Computed values

crystal  symmetry  method  cell volume per atom [Å³ per atom]  experiment
A15 V3Ir  Pm-3n  PBEsol  13.2  volume = 13.70 Å³/atom (diffraction)